First-principles data

We ran DD-PBE0 on InAl2N3 in P3m1 and found that its theoretical lowest direct band-gap energy E_dir is 2.440 eV.

When rubidium hydrosulfide (RbHS) in P2₁/m is calculated with HISS+SOC, the theoretical lowest direct band-gap energy E_dir is 4.732 eV.

When BaAl₂ZrO₆ in P3̄m1 (on the lattice of PbAl2ZrO6) is calculated with B1WC, the theoretical lowest direct band-gap energy E_dir is 3.764 eV.

We ran HISS on SnGe4Si7 in P3m1 and found that its theoretical lowest direct band-gap energy E_dir is 0.937 eV and its m_h* (harmonic average over directions) is 0.208 m₀.

When In₇P₄As₂Sb in R3m is calculated with AK13 (remark: doubtful: the gap is so narrow that the bands may be crossed or inverted), the theoretical lowest direct band-gap energy E_dir is 0.093 eV.

When HgAlSCl in P3m1 is calculated with DFT (r2SCAN), the theoretical lowest direct band-gap energy E_dir is 2.326 eV.

We ran r2SCAN+D3(BJ) on beta-gallium(II) sulfide in P6₃/mmc and found that its theoretical lowest direct band-gap energy E_dir is 2.229 eV. When it is measured, the smallest direct gap is 2.92 eV (modulated reflectance at room temperature).

When GaAl₂BN₄ in P3m1 is calculated with hybrid DFT (HSE06), the theoretical lowest direct band-gap energy E_dir is 4.888 eV.

When TeO2 in Fdd2 is calculated with DFT (PBEsol) (remark: doubtful: it relaxed to a cell whose proportions differ from the given one's by over 8%), the theoretical lowest direct band-gap energy E_dir is 3.750 eV. In the lab, TeO2 (alpha-TeO2 (paratellurite), P41212) shows a smallest direct gap of 3.79 eV (powder, diffuse reflectance spectroscopy).

When Ba₂SeTe in R3̄m (on the lattice of Pb2SeTe) is calculated with r2SCANh, the theoretical lowest direct band-gap energy E_dir is 2.099 eV.

When Ga₄Se₃S₅ in P1 (-2.4% biaxial strain in the (001) plane) is calculated with hybrid DFT (HSE06), the theoretical lowest direct band-gap energy E_dir is 1.964 eV.

When lithium tetraiodoaluminate (LiAlI₄) in I4̄ is calculated with DD-r2SCANH, the theoretical lowest direct band-gap energy E_dir is 6.079 eV.

We ran DFT (PBEsol) on Mg₂SnHg₃Se₃Te₃ in Cm and found that its theoretical lowest direct band-gap energy E_dir is 0.545 eV.

We ran GW (G0W0 from PBE) on N3Cl in Cmc21 (at 2 GPa) and found that its theoretical lowest direct band-gap energy E_dir is 5.321 eV.

We ran hybrid DFT (HSE06) on KHSe in R3m and found that its theoretical lowest direct band-gap energy E_dir is 3.803 eV.

We ran DFT (LDA) on SrCa3O4 in Pm-3m (+2% biaxial strain in the (001) plane) and found that its theoretical lowest direct band-gap energy E_dir is 3.055 eV.

We ran DFT (PBEsol) on K₂ScCl₅ in P4/mmm and found that its theoretical lowest direct band-gap energy E_dir is 3.328 eV.

When Ag₂PbBr₄ in C2/m is calculated with LDA (VWN), the theoretical lowest direct band-gap energy E_dir is 2.313 eV.

We ran r2SCAN+D3(BJ) on akimotoite (MgSiO3) in R-3 and found that its theoretical lowest direct band-gap energy E_dir is 7.341 eV. Experiment gives MgSiO3 (enstatite, Pbca) a band gap of 8.8 eV (300 K, normal-incidence specular reflectance).

We ran AM05 on cadmium oxide (CdO) in Pm3̄n and found that its theoretical lowest direct band-gap energy E_dir is 0.350 eV. Measurements on CdO (rocksalt, Fm-3m) find a smallest direct gap of 2.3 eV (optical band gap).

We ran DFT (r2SCAN) on PbCdSn₂Se₄ in C2/m and found that its theoretical lowest direct band-gap energy E_dir is 0.835 eV.

We ran HSE06+D3(BJ) on AsP₃O₄F₄ in P1 (remark: doubtful: it relaxed to a cell whose proportions differ from the given one's by over 8%) and found that its theoretical lowest direct band-gap energy E_dir is 5.343 eV.

We ran DD-RSH-CAM on MgAg₂SiTe₄ in I4̄ and found that its theoretical lowest direct band-gap energy E_dir is 1.944 eV.

When LaPbSbO₆ in P312 (at 20 GPa) is calculated with DFT (r2SCAN), the theoretical lowest direct band-gap energy E_dir is 3.284 eV.

We ran WC on HfIrBi in F4̄3m (on the lattice of HfCoBi) and found that its theoretical lowest direct band-gap energy E_dir is 0.936 eV.

When thortveitite-type cadmium pyrovanadate is calculated with TASK, the theoretical lowest direct band-gap energy E_dir is 3.411 eV.

We ran hybrid DFT (HSE06) on SrThF₆ in Fm3̄m and found that its theoretical lowest direct band-gap energy E_dir is 8.780 eV.

When tellurium disulfide (TeS₂) in C2 is calculated with GW (G0W0 from HSE06), the theoretical lowest direct band-gap energy E_dir is 3.211 eV.

When NaAsSe₂ in R3̄m is calculated with hybrid DFT (HSE06), the theoretical lowest direct band-gap energy E_dir is 1.869 eV. Experiment gives NaAsSe2 (Pc) a band gap of 1.75 eV (powder, optical absorption edge).

When Ba₄SiGeO₄Se₄ in Pm is calculated with hybrid DFT (HSE06), the theoretical lowest direct band-gap energy E_dir is 3.143 eV.

When KHCl₂ in I4/mcm (on the lattice of KHBr2) is calculated with r2SCAN+D3(BJ), the theoretical lowest direct band-gap energy E_dir is 5.947 eV.

When AuAsO₄ in C2/c (on the lattice of AuPO4) is calculated with DFT (r2SCAN), the theoretical lowest direct band-gap energy E_dir is 2.539 eV.